Na3As-type trisodium antimonide | GGA-PBEsol | volume 29 Å³/atom; vs observed: volume 29.48 Å³/atom (diffraction)
Zn3Ir6MoCr2 (space group Cmmm, #65) | r²SCAN | mean distance from Cr to its 12 nearest neighbours 2.649 Å
ordered In0.5Ga0.5O (space group R-3m, #166) | N12 | density of states within about 0.4 eV of the Fermi level 0.049 states/eV per atom
InCoSi (space group P2_1/m, #11), +2% biaxial strain in the (010) plane | r²SCAN | volume 16 Å³/atom
CuGaI4 (space group I-4), at 0.5 GPa | CHGNet 0.3.0+D3(BJ) (machine-learned potential) | lowest optical phonon at the zone centre (negative if imaginary) 36.81 cm⁻¹
Hf2N2S (space group Immm, #71) | r²SCAN | volume 16 Å³/atom
Cd3Ni2Co (space group P4/mmm, #123) | GGA-PBEsol | bulk modulus 141 GPa
AlAuSe2 (space group P4_2/m, #84) | PET-MAD-S 1.6 (machine-learned potential) | formation energy -0.6 eV/atom